First-principles data

Task: estimate the PET-OMat-S (machine-learned potential) result for WZ aluminum arsenide.
Answer: V/N 23.6 Å^3/atom
Measurements on AlAs (F-43m) find a volume of 22.67 Å³/atom (diffraction).

Q: What does PET-OMat-S (machine-learned potential) give for Hg2O (Pn-3m) (remark: without LO-TO splitting)?
A: The maximum zone-center phonon frequency (no LO-TO splitting) is 315 1/cm.

Task: estimate the r2SCAN result for Co5Gd (P6/mmm).
Answer: magnetic moment 2.50 Bohr magnetons per atom
Experimentally, it has a saturation moment per atom of 0.2 μB (hexagonal, 0 K).

Q: What does LDA give for AlZr2C MAX phase (remark: doubtful: it includes the strain energy of another functional's geometry)?
A: The ΔEf is -0.71 eV atom⁻¹.

Task: estimate the GFN1-xTB (tight binding) result for ordered MoS0.5Se1.5 (P-3m1) (biaxial ε∥ = -0.75%, (0001) plane) (remark: doubtful: it relaxed to a cell whose proportions differ from the given one's by over 8%).
Answer: harmonic mean of the directional hole effective masses 1.091 m_0, strain energy Es 1.114 meV/atom and average in-plane stress (σxx + σyy)/2 (tensile > 0) -1.230 GPa

Task: estimate the PBE+D3(BJ) result for ordered Ge0.5Si0.5O2 (Cmmm) (+1% uniaxial strain parallel to [001]).
Answer: V/N 8.7 Å^3/atom

Task: estimate the PBEsol result for SnGe3 (P-3m1) (+0.8% biaxial strain in the (0001) plane).
Answer: V/N 26.0 Å^3/atom

Task: estimate the PBE result for D022 tantalum trialuminide (I4/mmm).
Answer: near-Fermi-level density of states (DOS, window half-width ≈ 0.2 eV) 0.155 states/eV per atom and mean magnitude of the group velocity on the Fermi surface 3.497 10⁵ m/s

Q: What does PBEsol give for Ga2B3P5 (Imm2) (-2.4% uniaxial strain parallel to [001])?
A: The d_max from P to its first coordination shell is 2.040 angstrom and the mean transverse strain ε_trans is 0.639 %.

Task: estimate the PET-MAD-S 1.6 (machine-learned potential) result for ordered Cd0.5Zn0.5O (P-4m2) (biaxial ε∥ = -1.2%, (001) plane).
Answer: V/N 13.8 Å^3/atom

Q: What does revTPSS give for TiNbMoAl (F-43m)?
A: The V/N is 16.1 Å^3/atom.

Q: What does PET-OMat-S (machine-learned potential) give for NiTi2Si (I-4m2)?
A: The V/N is 14.1 Å^3/atom.

Q: What does PBEsol give for InAg (P4/mmm) (biaxial ε∥ = +1%, (100) plane)?
A: The calculated band-gap energy is 0.00 eV.

Q: What does r2SCAN give for ordered CaZr0.5Hf0.5O3 (Fm-3m) (remark: doubtful)?
A: The harmonic mean of the directional hole effective masses is 1.280 m_0.

Task: estimate the HSE06@PBE result for NaKGeAs2 (Ima2) (biaxial ε∥ = -1%, (001) plane).
Answer: calculated minimum direct energy gap 1.370 eV

Task: estimate the PBEsol result for Ge2C (P-3m1).
Answer: V/N 15.2 Å^3/atom

Q: What does r2SCAN+D3(BJ) give for Pt4SSe4Te3 (Cm) (+2.4% biaxial strain in the (001) plane)?
A: The near-Fermi-level density of states (DOS, window half-width ≈ 0.4 eV) is 0.242 states/eV per atom, the strain energy Es is 8.432 meV/atom and the average in-plane stress (σxx + σyy)/2 (tensile > 0) is 2.488 GPa.

Q: What does LDA give for GaAlSb2 (P-4m2)?
A: The V/N is 28.5 Å^3/atom.

Q: What does GW (G0W0@PBEsol) give for In3AlSc2N6 (C2/m)?
A: The calculated minimum direct energy gap is 3.105 eV.

Task: estimate the PBE result for PbSbAsO6 (P312) (biaxial ε∥ = +1%, (0001) plane).
Answer: lowest optical-branch frequency at the BZ center (negative for an imaginary mode) 72.95 1/cm, direction-averaged optical dielectric constant 4.603, n_avg (long-wavelength limit, mean over directions) 2.146 and optical anisotropy Δn (ne − no) -0.059

Task: estimate the PBEsol result for AgAu (Pm-3m) (remark: doubtful).
Answer: mean magnitude of the group velocity on the Fermi surface 11.16 10⁵ m/s

Task: estimate the PBE+D3(BJ) result for MoTaSe4 (P-6m2).
Answer: V/N 20.5 Å^3/atom

Task: estimate the r2SCAN result for titanium dioxide (Fd-3m).
Answer: V/N 24.2 Å^3/atom
As measured, TiO2 (P42/mnm) has a volume of 10.40 Å³/atom (diffraction).

Task: estimate the PBE0 result for ordered Mg0.4Zn0.6S0.8Se0.2 (R3m).
Answer: calculated band-gap energy 3.55 eV